Calculated properties

According to PBEsol, Ga$_3$Al$_2$BN$_6$ in Cm has an a of 11.23 angstrom, a lattice parameter b of 3.055 angstrom, a unit cell dimension c of 7.329 angstrom, a mass per unit volume of 4.906 g cm⁻³, an average nearest-neighbor distance ⟨d$_{NN}$⟩ of 1.796 angstrom and a cell angle beta (conventional cell) of 105.4 deg.

According to PBEsol, TaMnB$_4$ in R3m (+2% biaxial strain in the (0001) plane) has an a of 3.055 angstrom, a unit cell dimension c of 19.88 angstrom, a mass per unit volume of 8.655 g cm⁻³, an average nearest-neighbor distance ⟨d$_{NN}$⟩ of 1.926 angstrom, a shortest B–X distance (X in the first shell) of 1.764 angstrom and a longest center-to-vertex distance in the B coordination polyhedron of 2.036 angstrom.

At the PBE level, ordered Ta$_{0.8}$Nb$_{0.2}$C in I4/mmm (at 8 GPa) shows an a of 3.141 angstrom, a unit cell dimension c of 22.20 angstrom, a mass per unit volume of 13.30 g cm⁻³, an average nearest-neighbor distance ⟨d$_{NN}$⟩ of 2.213 angstrom, a shortest Nb–X distance (X in the first shell) of 2.221 angstrom and a longest center-to-vertex distance in the Nb coordination polyhedron of 2.230 angstrom.

At the PBE level, B2 RuGa in Pm-3m shows an a of 3.029 angstrom, a mass per unit volume of 10.21 g cm⁻³ and an average nearest-neighbor distance ⟨d$_{NN}$⟩ of 2.623 angstrom. In the lab, RuGa (Pm-3m) shows a = 3.01 Å (diffraction).

At the PBEsol level, wurtzite aluminium antimonide in P6$_3$mc (+2.4% biaxial strain in the (0001) plane) shows an a of 4.454 angstrom, a unit cell dimension c of 7.078 angstrom, a mass per unit volume of 4.062 g cm⁻³, an average nearest-neighbor distance ⟨d$_{NN}$⟩ of 2.686 angstrom, a shortest Sb–X distance (X in the first shell) of 2.686 angstrom and a longest center-to-vertex distance in the Sb coordination polyhedron of 2.710 angstrom. Experimentally, unstrained AlSb (F-43m) has a density of 4.26 g/cm³ (300 K).

According to PBE, CsYTi$_2$O$_6$ in P4/mmm has an a of 3.993 angstrom, a unit cell dimension c of 7.808 angstrom, a mass per unit volume of 5.518 g cm⁻³, an average nearest-neighbor distance ⟨d$_{NN}$⟩ of 2.118 angstrom, a shortest O–X distance (X in the first shell) of 1.906 angstrom and a longest center-to-vertex distance in the O coordination polyhedron of 2.015 angstrom.

According to PBEsol, a nanosheet of tin(II) oxide (SnO) has an a of 3.782 angstrom, an average nearest-neighbor distance ⟨d$_{NN}$⟩ of 2.228 angstrom, a height difference Δz between the highest and lowest atoms of 2.355 angstrom, a shortest O–X distance (X in the first shell) of 2.228 angstrom and a longest center-to-vertex distance in the O coordination polyhedron of 2.228 angstrom.

At the PBEsol level, Mg$_2$MoN$_2$F in P$\bar{6}$m2 shows an a of 2.988 angstrom, a unit cell dimension c of 8.794 angstrom, a mass per unit volume of 4.678 g cm⁻³ and an average nearest-neighbor distance ⟨d$_{NN}$⟩ of 2.002 angstrom.

At the PBE+D3(BJ) level, δ-gallium monoselenide shows an a of 3.771 angstrom, a unit cell dimension c of 31.83 angstrom, a mass per unit volume of 5.039 g cm⁻³, an average nearest-neighbor distance ⟨d$_{NN}$⟩ of 2.459 angstrom, a shortest Se–X distance (X in the first shell) of 2.474 angstrom and a longest center-to-vertex distance in the Se coordination polyhedron of 2.475 angstrom. Measurements on it find a = 3.755, c = 31.99 Å (δ, single crystal, X-ray diffraction). Measurements on GaSe (hexagonal (lamellar)) find a density of 5.01 g/cm³.

At the PBE level, MnZn$_5$O$_6$ in P3m1 (-1.5% uniaxial strain along [11-20]) shows an a of 3.311 angstrom, a unit cell dimension c of 16.06 angstrom, a mass per unit volume of 5.262 g cm⁻³, an average nearest-neighbor distance ⟨d$_{NN}$⟩ of 2.007 angstrom, a shortest Mn–X distance (X in the first shell) of 2.033 angstrom and a longest center-to-vertex distance in the Mn coordination polyhedron of 2.041 angstrom.

At the PBEsol level, ordered Al$_{0.75}$In$_{0.25}$N in I4/mmm (-1.2% uniaxial strain along [001]) shows an a of 4.281 angstrom, a unit cell dimension c of 8.283 angstrom, a mass per unit volume of 5.510 g cm⁻³, an average nearest-neighbor distance ⟨d$_{NN}$⟩ of 2.026 angstrom, a shortest In–X distance (X in the first shell) of 2.140 angstrom and a longest center-to-vertex distance in the In coordination polyhedron of 2.214 angstrom.

According to r2SCAN, Nb$_2$CN in C2/m (+3% uniaxial strain along [100]) has an a of 14.12 angstrom, a lattice parameter b of 3.131 angstrom, a unit cell dimension c of 6.293 angstrom, a mass per unit volume of 7.813 g cm⁻³, an average nearest-neighbor distance ⟨d$_{NN}$⟩ of 2.181 angstrom and a shortest N–X distance (X in the first shell) of 2.151 angstrom.